DFT results

Formula & Symmetry & System & lab value & Functional & Remark & Result \\
\hline
Mg4IrCu & P4/mmm & neutral Cu-on-Mg antisite (13-fold site), 24-atom cell, from the pure elements & - & MACE-MPA-0 (machine-learned potential) & - & formation energy 0.73 eV \\
SrCaIrPtSn$_{4}$ & #38 & - & - & SevenNet-l3i5 (machine-learned potential) & - & bulk modulus 59 GPa \\
Hf6Sb2As & P-62m & - & - & PET-OMat-S (machine-learned potential) & - & shear modulus (Hill average) 46.81 GPa; Young's modulus (Hill average) 124.6 GPa; elastic constant C11 175.5 GPa; elastic constant C12 92.70 GPa; elastic constant C13 103.3 GPa; elastic constant C33 157.0 GPa \\
BaCdOSe & #186 & - & - & RS-DDH & - & calculated widest gap near the Fermi level 2.981 eV; calculated gap between filled and empty levels 2.981 eV \\
Ti$_{8}$GaC$_{4}$ & #87 & substitutional Zr on the Ti site (site 2 of 2), Zr doping level: 6.25% & - & HSE06 & - & density of states within about 0.4 eV of the Fermi level 0.399 states/eV per atom \\
Mo$_{3}$VS$_{6}$Se$_{2}$ & #156 & neutral vacant Mo site (site 2 of 3), 36-atom host supercell, chemical potentials taken from the elemental phases & - & HSE06+D3(BJ) & doubtful: it includes the strain energy of another functional's geometry & formation energy 6.87 eV \\
Ni3Cu4 & I4/mmm & - & - & r2SCAN & - & lattice constant a 2.493 Å; lattice constant c 24.76 Å \\
Mg2Ag3In & P-3m1 & (11-20) surface, 9.4 Å film & - & HSE06 & - & work function 4.06 eV \\
romarchite (stannous oxide) & - & 2D form, 2 layers thick & SnO (P4/nmm): optical gap = 4.2 eV (nanostructure, 1 layer, electron energy-loss onset) & r2SCAN & - & calculated band gap 1.23 eV \\
BaPdGe$_{3}$ & - & film, in (100) orientation,, ~9 Å thick, outermost Pd replaced by Pt & - & HSEsol & doubtful & density of states within about 0.2 eV of the Fermi level 0.325 states/eV per atom \\
BeAg2SiS4 & I-4 & boron substituting for silicon (B_Si), 1 of 5 replaced & - & mBEEF & doubtful: it includes the strain energy of another functional's geometry & substitution energy 2.06 eV \\
bismuth(III) telluride & #160 & 2D form, thickness 1 layer & - & HSE06+D3 & - & cleavage energy 0.23 J/m2 \\
FeAl$_{3}$Si$_{2}$ & #60 & substitutional Zn on the Al site (10-fold site), 1 of 12 replaced & - & LDA & - & density of states within about 0.4 eV of the Fermi level 0.274 states/eV per atom \\
Sc4RhPd2Ag & R-3m & (10-10) surface, 6.7 Å film & - & PBEsol & - & work function 3.44 eV \\
In$_{4}$NAs$_{3}$ & #4 & substitutional Fe on the In site (site 2 of 4), 1 of 16 replaced & - & PBEsol & doubtful: the moment doesn't fit the electron count, so bands are partly filled on this k-mesh & calculated gap between filled and empty levels 0.000 eV \\
CdMgZnO3 & Cmc21 & - & - & PBEsol & - & volume 13.1 Å³/atom \\
Cu$_{3}$Co$_{2}$Pt$_{4}$ & #12 & - & - & GAM & doubtful: it includes the strain energy of another functional's geometry & formation energy -0.04 eV/atom \\
Mg$_{6}$CdZnO$_{8}$ & #65 & substitutional Cu on the Mg site (site 2 of 2), 1 of 12 replaced & - & HSE06 & doubtful & calculated widest gap near the Fermi level 3.010 eV \\
cubic SrTiO3 & Pm-3m & W substituting for Ti, 1 in 8 & - & PBEsol+DMFT & - & largest lasting moment of a d shell in the paramagnet 0.098 μB; largest instantaneous moment of a d shell 1.199 μB \\
Y$_{3}$AuZn$_{2}$(110) surface & #123 & 10.0 Å thick layer & - & r2SCAN-L & doubtful: it includes the strain energy of another functional's geometry & surface energy 1.06 J/m2 \\
CdZn$_{3}$O$_{4}$ & #121 & - & CdZn3O4 (alloy, P63mc): band gap = 2.46 eV (film, near-band-edge luminescence) & r2SCAN+SOC & - & calculated widest gap near the Fermi level 0.685 eV; calculated gap between filled and empty levels 0.685 eV \\
La$_{2}$RhCo$_{3}$As$_{4}$ & #115 & substitutional Sc on the La site, Sc doping level: 12.5% & - & PBEsol+DMFT & - & largest lasting moment of a d shell in the paramagnet 0.613 μB; largest instantaneous moment of a d shell 1.514 μB \\
Ba$_{4}$SbBiO & #107 & - & - & MACE-MPA-0 (machine-learned potential) & - & bulk modulus 27 GPa \\
In$_{2}$Al$_{5}$GaTe$_{4}$S$_{4}$ & #8 & - & - & rVV10 & - & formation energy -0.54 eV/atom \\
MnFeSn$_{4}$ & #97 & substitutional Cd on the Mn site, 1 of 4 replaced & - & PBEsol & - & substitution energy 1.07 eV \\
PtAg$_{2}$Cu$_{3}$(11-20) surface & #160 & 8.1 Å thick layer & - & r2SCAN & - & mean distance to the nearest neighbour 2.529 Å; distance between the film's outermost nuclei 7.181 Å; shortest distance between two atoms 2.401 Å \\
Ga3BN2As2 & Cm & neutral As vacancy (next to 2 B and 2 Ga), 32-atom cell & - & r2SCAN & - & mean outward shift of the defect site's first shell of neighbours -0.486 Å; largest shift of a host atom 1.777 Å \\
Ti4SnBiN2 & P-6m2 & neutral Ti vacancy (site 1 of 2), 32-atom cell, from the pure elements & - & HSE06 & doubtful: it includes the strain energy of another functional's geometry & formation energy 1.89 eV \\
vanadium(III) oxyfluoride & #92 & - & - & HSE06 & - & formation energy -3.05 eV/atom \\
IrPt & P4/nmm & (100) surface, 6.8 Å film & - & vdW-DF & doubtful: it includes the strain energy of another functional's geometry & surface energy 2.32 J/m2 \\
MgPdAu$_{6}$ & #139 & - & - & PBEsol & - & density of states within about 0.2 eV of the Fermi level 0.302 states/eV per atom; shear modulus (Hill average) 30.17 GPa; Young's modulus (Hill average) 85.10 GPa; elastic constant C11 185.8 GPa; elastic constant C12 147.3 GPa; elastic constant C13 143.0 GPa \\
Sr$_{2}$MgS$_{3}$(10-10) surface & #164 & 14.0 Å thick layer & - & LDA & - & calculated smallest direct gap 1.650 eV \\